Calculated properties

DFT-LDA predicts that ordered Ba<sub>0.5</sub>Ca<sub>0.5</sub>WO<sub>4</sub> (I-4) (-1.5% biaxial strain in the (001) plane, other dimensions held) has a calculated minimum direct band gap of 4.062 eV.

In experiments on HfSiO4 (I41/amd) at ambient pressure, the volume is 10.73 Å³/atom (diffraction). GGA-PBEsol predicts that hafnium silicate (HfSiO<sub>4</sub>) (C2) (at 4 GPa) has a mean atomic volume of 14 Å³/atom.

PBE+D3(BJ) predicts that SnSb2O4 (R-3m) (at 0.5 GPa) has a Fermi-level density of states of 0.173 states/eV per atom.

HSE06@PBE gives ordered In<sub>0.5</sub>Ga<sub>0.5</sub>P<sub>0.5</sub>As<sub>0.5</sub> (P3m1) (+2.25% uniaxial strain along [0001]) a calculated E<sub>g</sub> of 0.9 eV.

r²SCAN predicts that Ta2Nb3P5 (C2/m) has an E<sub>form</sub> of -0.6 eV atom⁻¹.

LDA+U gives ordered CdS<sub>0.5</sub>Se<sub>0.5</sub> (P3m1) a mean atomic volume of 25 Å³/atom.

In experiments on ZnO (P63mc), the formation enthalpy is -350.5 kJ/mol (wurtzite, 298.15 K). r²SCAN predicts that zinc oxide (ZnO) has an E<sub>form</sub> of -1.6 eV atom⁻¹.

PET-MAD-S 1.6 (machine-learned potential) predicts that ordered SnS<sub>0.5</sub>Te<sub>0.5</sub> (Pmmn) has a mean atomic volume of 29 Å³/atom.

GGA-PBE gives CuInSe2 (C2/m) (on the lattice of CuInS2) a mean NN distance of 2.527 Å and an average Se-site bond length (6 nearest neighbors) of 2.639 Å.

GGA-PBEsol predicts that TiBiFe₂O₆ (R3, rhombohedral) (under biaxial strain of +1.5% in the (0001) plane) has a total magnetic moment per atom of 0.0 μ_B/atom.

PET-OMat-S (machine-learned potential) gives Na<sub>2</sub>PdC<sub>2</sub> (P-3m1) (+2% biaxial strain in the (0001) plane) a mean atomic volume of 19 Å³/atom.

PET-MAD-S 1.6 (machine-learned potential) predicts that Al<sub>2</sub>NP (P3m1) (+1% biaxial strain in the (0001) plane) has a mean atomic volume of 15 Å³/atom.

GGA-PBEsol predicts that ordered TlGaSe<sub>0.5</sub>Te<sub>1.5</sub> (Cmmm) has an energy relative to the Fmm2 ordering of -0.529 meV atom⁻¹.

In the lab, CdCr2Se4 (Fd-3m) shows a volume of 22.07 Å³/atom (diffraction). GGA-PBE predicts that spinel cadmium chromium selenide (Fd-3m) has a mean atomic volume of 23 Å³/atom.

r²SCAN predicts that LaY<sub>5</sub>Al<sub>2</sub>O<sub>12</sub> (Cm) (+1.12% shear strain between [001] and [010]) has an electron effective mass of 0.57 mₑ.

PBE0@PBE predicts that NaHgAsS<sub>3</sub> (Cc) has a calculated minimum direct band gap of 3.406 eV.